Calculated properties

formula, space group, case, method, remark, result, observed
HfTa4NbN6, Cm, -, DFT (PBE), -, mass per unit volume 13.60 g/cc; mean NN distance 2.190 Å; unit-cell edge length a 16.25 Å; b 3.110 Å; c 5.511 Å; conventional unit cell angle β 108.8 °, -
hexagonal molybdenum titanium carbide MoTiC2, "P-6m2, hexagonal", "(11-20) facet, 5.4 Å thin film", DFT (PBEsol), "doubtful: the cells may differ in a second way, such as a distortion that only some of them made, so their differences needn't come from the stated change", film thickness measured between the outermost atomic centers 4.153 Å, -
monoclinic indium gallium aluminum phosphide In2Ga2AlP5, "Cm, monoclinic", "neutral gallium-on-phosphorus antisite defect (next to 2 Al, 1 Ga and 1 In), 30 atoms per supercell, pure elements as reference", DFT (PBEsol), -, E_f 2.91 eV, -
RbTiPBr2, P-6m2, "neutral Cu interstitial, 35-atom cell, from the pure elements", DFT (LDA), doubtful: it includes the strain energy of another functional's geometry, E_f -0.39 eV, -
zircon-type ScPO4, -, -, SevenNet-l3i5 (machine-learned potential), -, average volume per atom 10.8 Å³/atom, volume 10.50 Å³/atom (diffraction)
orthorhombic barium titanium tin oxide Ba2TiSnO6, "Pmm2, orthorhombic", "fluorine-on-oxygen substitution (site 5 of 5), 1 out of 24", r2SCAN+D3(BJ), -, net spin magnetization integrated over the cell 0.915 μB; largest local magnetic moment (spin contribution) 0.223 μB, -
trigonal indium gallium aluminum arsenide InGaAlAs3, "P3m1, trigonal", "neutral aluminum-on-gallium antisite defect, 24 atoms per supercell, pure elements as reference", rSCAN, doubtful: it includes the strain energy of another functional's geometry, E_f -0.39 eV, -
MnAs, Pnma, "(100) surface, 5.4 Å film", DFT (PBEsol), -, mean NN distance 2.421 Å; film thickness measured between the outermost atomic centers 5.101 Å; min. internuclear distance 2.413 Å, -
B1 HfC, -, -, r2SCAN+SOC, -, average volume per atom 12.5 Å³/atom, -
trigonal ordered Mg0.5Zn0.5Te, "P3m1, trigonal", "(11-20) facet, 6.7 Å thin film", r2SCAN+rVV10, doubtful: it includes the strain energy of another functional's geometry, E_surf 0.41 J m-2, -
rhombohedral RhPt intermetallic, "R-3m, rhombohedral", "neutral platinum vacancy, 32-atom supercell", DFT (PBEsol), -, density of states N(E) averaged over approximately E_F ± 0.4 eV 1.521 states/eV per atom, -
monoclinic H4MnO2Br2, "C2/m, monoclinic", -, revTPSS, not the ground state, magnetic moment per atom 0.56 μB per atom, -